Simulation summary

orthorhombic Nb2AlGa [F222] | DFT (r2SCAN) | density: 7.042 g/cc | mean NN distance: 2.537 Å
monoclinic ZnTiGeO5 [C2/c] | hybrid DFT (HSE06) | density: 4.564 g/cc | mean NN distance: 1.811 Å | cell length a: 7.485 Å | unit-cell edge length b: 8.122 Å | c-axis lattice parameter: 7.297 Å | conventional-cell β: 119.3 degrees
monoclinic YbNi2O4 [C2/m] | DFT (r2SCAN) | density: 7.560 g/cc | mean NN distance: 1.868 Å | cell length a: 5.825 Å | unit-cell edge length b: 3.375 Å | c-axis lattice parameter: 8.156 Å | conventional-cell β: 103.8 degrees
monoclinic Sr2Ca2Sn3GeN4 [Pm] | DFT-PBEsol | density: 5.446 g/cc | mean NN distance: 2.135 Å | cell length a: 7.683 Å | unit-cell edge length b: 3.815 Å | c-axis lattice parameter: 7.699 Å | conventional-cell β: 90.04 degrees
Sc4InGaC2 [R-3m] | DFT (r2SCAN) | density: 4.521 g/cc | mean NN distance: 2.493 Å | cell length a: 3.322 Å | c-axis lattice parameter: 44.76 Å | average nearest-neighbor distance at the 3-coordinate Sc site: 2.279 Å
tetragonal ZrGe5As8 [I-4] | DFT (r2SCAN) | density: 5.569 g/cc | mean NN distance: 2.471 Å | cell length a: 9.258 Å | c-axis lattice parameter: 7.332 Å | average nearest-neighbor distance at the 3-coordinate As site: 2.539 Å
orthorhombic PbCu3InS4 [Ama2] | DFT (r2SCAN) | density: 5.840 g/cc | mean NN distance: 2.395 Å | cell length a: 10.36 Å | unit-cell edge length b: 10.59 Å | c-axis lattice parameter: 6.646 Å | average nearest-neighbor distance at the 16-coordinate Pb site: 3.407 Å
orthorhombic LaAgInGa2 [Imm2] | DFT (r2SCAN) | density: 7.485 g/cc | mean NN distance: 2.740 Å | cell length a: 4.357 Å | unit-cell edge length b: 4.433 Å | c-axis lattice parameter: 11.51 Å | average nearest-neighbor distance at the 5-coordinate Ag site: 2.662 Å
CrSi [P213], -1.5% biaxial strain in the (110) plane | DFT (r2SCAN) | density: 5.730 g/cc | mean NN distance: 2.272 Å | minimum distance from Cr to its nearest neighbors: 2.261 Å | maximum first-shell bond length around chromium: 2.829 Å | strain along the (110) plane normal: 1.050 %; vs experimental value: unstrained CrSi (P213): density = 5.43 g/cm³ (pycnometry)
NaCl-type yttrium monoselenide | DFT (r2SCAN) | density: 5.836 g/cc | mean NN distance: 2.880 Å | cell length a: 5.760 Å | average nearest-neighbor distance at the 6-coordinate Se site: 2.880 Å; vs experimental value: a = 5.701 Å (powder X-ray diffraction)
rhombohedral MnInF6 [R-3m] | DFT-PBEsol (remark: doubtful) | density: 4.998 g/cc | cell length a: 7.095 Å | c-axis lattice parameter: 6.488 Å
rhombohedral cadmium hafnate [R-3] | DFT-PBEsol | density: 8.658 g/cc | mean NN distance: 2.076 Å | cell length a: 5.499 Å | c-axis lattice parameter: 14.89 Å | average nearest-neighbor distance at the 6-coordinate Cd site: 2.343 Å